Simulation summary

Pb2SSe (space group R-3m, #166)
functional: DFT (PBE)
G_VRH: 28.49 GPa
isotropic Young's modulus in the Voigt–Reuss–Hill (VRH) scheme: 71.73 GPa
second-order elastic constant C11: 85.47 GPa
second-order elastic constant C12: 26.34 GPa
second-order elastic constant C13: 37.20 GPa

Cu2AgNi (space group R-3m, #166)
functional: EAM (force field)
G_VRH: 29.34 GPa
isotropic Young's modulus in the Voigt–Reuss–Hill (VRH) scheme: 81.11 GPa
second-order elastic constant C11: 158.0 GPa
second-order elastic constant C12: 90.02 GPa
second-order elastic constant C13: 83.81 GPa
second-order elastic constant C33: 207.4 GPa

Pd5Re3 (space group Pmm2, #25)
functional: MACE-MPA-0 (machine-learned potential)
G_VRH: 82.64 GPa
isotropic Young's modulus in the Voigt–Reuss–Hill (VRH) scheme: 220.7 GPa

Fe2Pt3Ni3 (space group P-4m2)
functional: PET-OMat-S (machine-learned potential)
G_VRH: 93.24 GPa
isotropic Young's modulus in the Voigt–Reuss–Hill (VRH) scheme: 220.2 GPa
second-order elastic constant C11: 188.5 GPa
second-order elastic constant C12: 80.95 GPa
second-order elastic constant C13: 72.05 GPa
second-order elastic constant C33: 206.8 GPa

argutite (GeO2)
functional: PBEsol+D3(BJ)
G_VRH: 65.48 GPa
isotropic Young's modulus in the Voigt–Reuss–Hill (VRH) scheme: 178.1 GPa
second-order elastic constant C11: 213.3 GPa
second-order elastic constant C12: 211.8 GPa
second-order elastic constant C13: 157.0 GPa
lab value: shear modulus 150 GPa (tetragonal), Young's modulus 378 GPa (tetragonal), C11 337.2 GPa (rutile structure, 298 K), C12 188.2 GPa (single crystal, ultrasonics), C13 187.4 GPa (rutile structure, 298 K)

Ge9Sn (space group Imm2)
functional: PET-OMat-S (machine-learned potential)
G_VRH: 37.11 GPa
isotropic Young's modulus in the Voigt–Reuss–Hill (VRH) scheme: 90.14 GPa

Sr3MgO4 (space group P4/mmm)
functional: r2SCAN meta-GGA
G_VRH: 61.71 GPa
isotropic Young's modulus in the Voigt–Reuss–Hill (VRH) scheme: 152.4 GPa
second-order elastic constant C11: 176.8 GPa
second-order elastic constant C12: 60.61 GPa
second-order elastic constant C13: 50.47 GPa

GeHf2O6 (space group C2, #5)
functional: MACE-MPA-0 (machine-learned potential)
G_VRH: 12.64 GPa
isotropic Young's modulus in the Voigt–Reuss–Hill (VRH) scheme: 31.53 GPa
isotropic Poisson ratio (VRH): 0.248
longitudinal sound speed in the polycrystalline material: 2.824 km s⁻¹
transverse wave speed c_T in a polycrystalline solid: 1.635 km s⁻¹
Debye temperature from elastic constants: 197.4 K

fcc Ru
functional: PET-MAD-S 1.6 (machine-learned potential)
G_VRH: 152.9 GPa
isotropic Young's modulus in the Voigt–Reuss–Hill (VRH) scheme: 382.2 GPa
second-order elastic constant C11: 381.2 GPa
second-order elastic constant C12: 191.8 GPa
second-order elastic constant C44: 210.7 GPa
isotropic Poisson ratio (VRH): 0.250
lab value: Ru (P63/mmc): shear modulus 191.1 GPa (single crystal, Hill average of measured single-crystal constants); Ru (hcp, P63/mmc): Young's modulus 413.8 GPa, Poisson's ratio 0.25

zinc-blende TiC (space group F-43m, #216)
functional: GFN1-xTB (tight binding)
G_VRH: 41.45 GPa
isotropic Young's modulus in the Voigt–Reuss–Hill (VRH) scheme: 115.7 GPa
second-order elastic constant C11: 235.6 GPa
second-order elastic constant C12: 157.7 GPa
second-order elastic constant C44: 43.21 GPa
isotropic Poisson ratio (VRH): 0.395
lab value: TiC (face centered cubic, Fm-3m): shear modulus 186 GPa; TiC (rock salt, Fm-3m): Poisson's ratio 0.182; TiC (rocksalt, Fm-3m): Young's modulus 430 GPa

OsPtLi2O6 (space group R-3, #148)
functional: MACE-MPA-0 (machine-learned potential)
G_VRH: 69.43 GPa
isotropic Young's modulus in the Voigt–Reuss–Hill (VRH) scheme: 178.3 GPa
second-order elastic constant C11: 233.3 GPa
second-order elastic constant C12: 86.41 GPa
second-order elastic constant C13: 102.0 GPa
second-order elastic constant C33: 194.3 GPa

Ru4GeSi3 (space group R3, #146)
functional: PET-OMat-S (machine-learned potential)
G_VRH: 83.29 GPa
isotropic Young's modulus in the Voigt–Reuss–Hill (VRH) scheme: 217.6 GPa
second-order elastic constant C11: 321.6 GPa
second-order elastic constant C12: 133.6 GPa
second-order elastic constant C13: 110.4 GPa
second-order elastic constant C33: 334.2 GPa